DFT results

hexagonal Al$_{5}$C$_{3}$N (P6$_{3}$mc), biaxially strained by -1.5% in the (10$\bar{1}$0) plane by GGA-PBEsol → mean atomic volume 11.1 Å³/atom; vs observed: unstrained Al5C3N (P63mc): volume 11.22 Å³/atom (diffraction)
rhombohedral ordered In$_{0.6}$Al$_{0.4}$As$_{0.8}$Sb$_{0.2}$ (R3m) by PET-MAD-S 1.6 (machine-learned potential) → mean atomic volume 27.3 Å³/atom
orthorhombic NbGaPd$_{2}$ (F222) by r²SCAN+SOC → mean atomic volume 15.4 Å³/atom
Ru5Co (P4/mmm) by r²SCAN → mean atomic volume 13.2 Å³/atom